1. BaCaMnTe$_3$ in Cmcm, orthorhombic: r2SCAN+rVV10 (remark: not the ground state) maximum atom-resolved spin moment 4.457 Bohr magnetons
2. RbKMn2Cl6 in Cmmm: PBEsol+SOC maximum atom-resolved spin moment 4.457 Bohr magnetons, max. abs. orbital moment on a single atom 0.003 Bohr magnetons
3. Li$_2$MgSi in F$\bar{4}$3m, cubic, neutral Mg vacancy defect, 64 atoms per supercell: hybrid DFT (HSE06) maximum atom-resolved spin moment 0.052 Bohr magnetons
4. NaBaGaF6 in P312, neutral H interstitial, 27-atom cell: HLE17 (remark: doubtful: differences from other cells or methods may come from unequal k-meshes, smearings or other settings) maximum atom-resolved spin moment 0.441 Bohr magnetons
5. KH2MnPO5 in Pmn21, (100) surface, 11.3 Å film: mTASK (remark: not the ground state) maximum atom-resolved spin moment 4.694 Bohr magnetons
6. MnTe$_2$S$_6$ in C2/m, monoclinic: DFT (r2SCAN) maximum atom-resolved spin moment 3.062 Bohr magnetons
7. ZrMn$_6$AlSn$_5$ in P$\bar{6}$m2, hexagonal: AM05 maximum atom-resolved spin moment 2.175 Bohr magnetons
8. Rb$_4$Cl$_3$Br in I4/mmm, tetragonal, S incorporated on the Cl sublattice (site 1 of 2), 1 out of 15: DD-r2SCANH (remark: doubtful: differences from other cells or methods may come from unequal k-meshes, smearings or other settings) maximum atom-resolved spin moment 0.514 Bohr magnetons
9. Mn3WO6 in R3: vdW-DF-cx maximum atom-resolved spin moment 4.387 Bohr magnetons; vs lab value: ordered moment = 4.4 μB (Ni3TeO6-type, for Mn, 5 K, neutron powder diffraction)
10. Mg$_3$MoO$_6$ in R$\bar{3}$, rhombohedral, neutral interstitial H atom, 40 atoms per supercell: DFT (PBEsol) (remark: doubtful: differences from other cells or methods may come from unequal k-meshes, smearings or other settings) maximum atom-resolved spin moment 0.211 Bohr magnetons
11. CoBiAsO5 in P-1: SCAN+rVV10 maximum atom-resolved spin moment 2.702 Bohr magnetons
12. YHBrI, neutral Y vacancy defect in a sheet, 36 atoms per supercell: HISS (remark: doubtful: differences from other cells or methods may come from unequal k-meshes, smearings or other settings) maximum atom-resolved spin moment 0.560 Bohr magnetons